First-principles data

1. MnPbS3 in P63mc: r²SCAN (remark: doubtful) density of states within about 0.2 eV of the Fermi energy 0.119 states/eV per atom, spin polarization ratio near the Fermi energy 21.73 %
2. Ge2N2O in Cmc21, +1.6% biaxial strain in the (001) plane: GGA-PBE computed energy band gap 2.70 eV
3. Cd2HgS3 in Imm2, -1.5% biaxial strain in the (001) plane: MACE-MPA-0+D3(BJ) (machine-learned potential) (remark: without LO-TO splitting) top zone-centre optical mode 280 cm-1
4. SiS2-type BeCl2: r2SCAN+D3(BJ) density 2.049 g/cm3, mean NN distance 2.026 Å, cell parameter along the b axis 9.684 Å, lattice constant c 5.201 Å, ⟨d⟩ from the Cl site to its 2 NNs 2.026 Å [measured: density 1.9 g/cm³ (orthorhombic, 298 K), a = 5.285, b = 9.807, c = 5.227 Å (diffraction, on the paper's own axes)]
5. ScInN2 in Cmmm: SCAN (remark: doubtful: it includes the strain energy of another functional's geometry) ΔEf -1.02 eV atom⁻¹
6. Se in Pbam: DFT-LDA (remark: doubtful: it includes the strain energy of another functional's geometry) total energy with respect to the C2/m structure 0.61 meV per atom
7. Ti3MgSr4O10 in I-4m2: TPSS computed energy band gap 0.00 eV
8. ZrN in P63/mmc, -1% uniaxial strain along [1-100]: GGA-PBE density of states within about 0.2 eV of the Fermi energy 0.278 states/eV per atom, E(ε) − E(0) 1.685 meV per atom, stress along the uniaxial loading direction (positive for tension) -4.216 GPa
9. scheelite-type TcRbO4: RPBE (remark: doubtful: it includes the strain energy of another functional's geometry) ΔEf -1.67 eV atom⁻¹
10. Al4C2Sn in R3m: PET-MAD-S 1.6 (machine-learned potential) V/N 15.1 Å³/atom
11. CsCl-type MnHg in Pm-3m, -0.5% uniaxial strain along [001]: GGA-PBEsol magnetization M 0.00 μ_B/atom
12. Co5Mn3 in Im-3m: MEAM (force field) arithmetic mean of the Voigt and Reuss shear moduli 32.97 GPa, Hill-averaged Young's modulus 93.29 GPa, elastic stiffness c11 184.3 GPa, elastic stiffness c12 181.6 GPa, elastic stiffness c44 103.6 GPa